Computed values

Task: estimate the r2SCAN result for Mn3GaB (Pm-3m).
Answer: maximum magnetic moment on an individual atom 3.03 μ_B, volume magnetization μ0M 1.72 T, Fermi-level spin polarization magnitude 16 % and FM stabilisation energy against the most favourable competing order 54 meV per magnetic atom

Task: estimate the r2SCAN result for Mg2Sb2O7 (Fd-3m).
Answer: magnetic moment 0.00 μB per atom

Task: estimate the r2SCANh result for BaCu2O2 (I41/amd).
Answer: V/N 16.4 Å3/atom
When BaCu2O2 (I41/amd) is measured, the volume is 16.48 Å³/atom (diffraction).

Task: estimate the r2SCAN result for V4MnFe2 (Cmmm).
Answer: bulk modulus K 90 GPa

Task: estimate the r2SCAN+rVV10 result for CuCoIn2Se5 (Cmcm).
Answer: V/N 21.6 Å3/atom

Task: estimate the r2SCAN result for Sc6Ni8Ir8Si7 (Fm-3m).
Answer: V/N 13.8 Å3/atom

Q: What does r2SCAN give for Ca5VP4 (P-1)?
A: The maximum magnetic moment on an individual atom is 1.77 μ_B, the volume magnetization μ0M is 0.00 T, the Fermi-level spin polarization magnitude is 0.00 % and the FM stabilisation energy against the most favourable competing order is -74 meV per magnetic atom.

Task: estimate the r2SCAN+U result for Mg2FeGaMo2O8 (Pmma).
Answer: bulk modulus K 180 GPa

Q: What does r2SCAN+rVV10 give for Bi2Mn2O3S2 (I4/mmm)?
A: The E_f is -1.28 eV/atom.

Q: What does r2SCAN give for Li3NbO3 (P63/mmc)?
A: The volumetric mass density is 3.13 g/cm3, the decomposition energy (negative if stable) is 217 meV atom⁻¹ and the energy of cohesion is 4.93 eV/atom.

Task: estimate the r2SCANh result for GaRhWO6 (P42nm).
Answer: magnetic moment 0.00 μB per atom

Task: estimate the r2SCAN result for Sr3NiZn2Sb4 (P-1).
Answer: E_f -0.78 eV/atom